Calculated properties

Mn-Ru-Al compound MnRu2Al3 [P4/mmm], constrained to the MnFe2Al3 lattice
functional: HSE06
remark: doubtful: a control may not isolate what it is meant to, or may not be quite as described
density of states within about 0.2 eV of the Fermi level: 0.294 states/eV per atom
spin polarisation near the Fermi level: -32.07 %
largest spin moment on one atom: 3.663 μB

Ti-Ni-Al compound TiNiAl6 [C2], uniaxial [100] strain of -1.6%
functional: HSEsol
volume: 14.5 Å³/atom

In2CS [I-42d]
functional: MACE-MPA-0 (machine-learned potential)
volume: 20.8 Å³/atom

indium tin carbide (In2SnC) [P63/mmc]
functional: r2SCAN
theoretical band gap: 0.00 eV

C4H8N2O2Se [P-1]
functional: HISS+SOC
theoretical band gap: 3.74 eV

cobalt nickel silicide (Co2NiSi2) [R3m]
functional: r2SCAN
remark: doubtful: it includes the strain energy of another functional's geometry
energy of formation: -0.30 eV/atom

Ru-Rh-Ni-Al compound Ru4Rh2NiAl7 [C2/m]
functional: HSE06
energy of formation: -1.06 eV/atom

Hg5Se5TeZn [P3], (0001) in-plane biaxial strain of +3%
functional: PBEsol
volume: 29.6 Å³/atom

COSe [R3m], at 2 GPa
functional: r²SCAN+D3(BJ)
volume: 19.3 Å³/atom

CdSSe2Te3Zn5 [Pm], constrained to the MgZn5STe3Se2 lattice
functional: HSE06
mean distance to the nearest neighbour: 2.502 Å
mean distance from the Cd site to its 4 nearest neighbours: 2.686 Å

Ni-Al compound NiAl [P213]
functional: HISS+SOC
density of states within about 0.2 eV of the Fermi level: 0.239 states/eV per atom

aluminum titanium oxide (Al2TiO5) [Pnnm], (010) in-plane biaxial strain of +2%
functional: PBEsol
remark: doubtful
hole mass (harmonic mean over directions): 3.437 m_e

NbAs2 [C2/m], +1.2% biaxial strain in the (001) plane
functional: HSE06
energy relative to the unstrained cell: 5.375 meV/atom
mean in-plane stress, positive in tension: 3.737 GPa

scandium indium sulfide (Sc2InS) [R-3m], uniaxial strain ∥ [1-100]: +3%, transverse dimensions constant
functional: PBEsol
theoretical band gap: 0.00 eV

Ca-In compound Ca2In [Pnma], (001) in-plane biaxial strain of -1%
functional: PBEsol
volume: 30.4 Å³/atom
experimental value: unstrained Ca2In (Pnma): volume = 32.53 Å³/atom (diffraction)

V2Ir3Zn [P4/mmm]
functional: PET-OMat-S (machine-learned potential)
bulk modulus: 224 GPa

NbO4Si [I-4m2]
functional: r2SCAN
energy of formation: -2.63 eV/atom

hafnium scandium cobalt antimonide (Hf3Sc3CoSb2) [P-62m]
functional: PET-OMat-S (machine-learned potential)
volume: 21.5 Å³/atom

Mg4GaPb [R-3m]
functional: PBEsol
density of states within about 0.4 eV of the Fermi level: 0.357 states/eV per atom
energy relative to the P4/mmm order: -1.404 meV/atom

CdK2SiTe4 [Fmm2]
functional: r²SCAN+SOC
remark: doubtful: it includes the strain energy of another functional's geometry
energy of formation: -0.72 eV/atom

ordered Mg0.5Zn0.25Hg0.25Se [Cm], uniaxial [100] strain of -2%
functional: PBEsol
energy relative to the unstrained cell: 1.986 meV/atom
uniaxial stress, positive in tension: -1.188 GPa

V-Tl compound V5Tl [Cmmm]
functional: PBEsol
volume: 14.3 Å³/atom

Co-Al compound Co7Al [Fm-3m], (001) in-plane biaxial strain of +2.25%
functional: r2SCAN
net moment: 1.44 μB/atom

ScYAl2O6 [P-3m1]
functional: MACE-MPA-0 (machine-learned potential)
lowest optical phonon at the zone centre (negative if imaginary): 120.7 cm⁻¹

Heusler Co2MnSi, (001) in-plane biaxial strain of -1.2%
functional: PBEsol
theoretical band gap: 0.00 eV
experimental value: unstrained Co2MnSi (full-Heusler, Fm-3m): band gap = 0 eV (metallic, no gap)

potassium iron oxide (K6Fe2O5) [Cm]
functional: r2SCAN
volume: 19.8 Å³/atom

Y-Lu-Au compound YLuAu6 [Pmm2], uniaxial [001] strain of +1.5%
functional: HSE06
density of states within about 0.2 eV of the Fermi level: 0.289 states/eV per atom
energy relative to the unstrained cell: 1.532 meV/atom
uniaxial stress, positive in tension: 1.631 GPa

C4H5F3O3 [P-1], at a pressure of 6 GPa
functional: r²SCAN+D3(BJ)-ATM+SOC
volume: 7.8 Å³/atom

Pt-Sn compound Pt8Sn [I4/mmm]
functional: PBEsol
density of states within about 0.2 eV of the Fermi level: 0.990 states/eV per atom

Hf-Pd-Ni compound Hf3PdNi2 [P4/mmm]
functional: MACE-MPA-0 (machine-learned potential)
remark: without LO-TO splitting
top optical phonon: 126 cm-1

barium lanthanum oxide (Ba2La2O5) [P21/c]
functional: PBEsol
theoretical smallest direct gap: 3.832 eV

strontium copper nickel phosphide (SrCuNiP2) [C2]
functional: optB88-vdW
remark: doubtful: it includes the strain energy of another functional's geometry
energy of formation: -0.72 eV/atom